Calculated properties

Ruddlesden-Popper Ba2PbO4 by GW (G₀W₀@PBE) → computed band gap Eg 1.9 eV; vs lab value: band gap 1.7 eV (tetragonal, powder)
Ga2Si2O7 in Fd-3m, at 6 GPa by DFT (PBEsol) → V/N 8 A^3/atom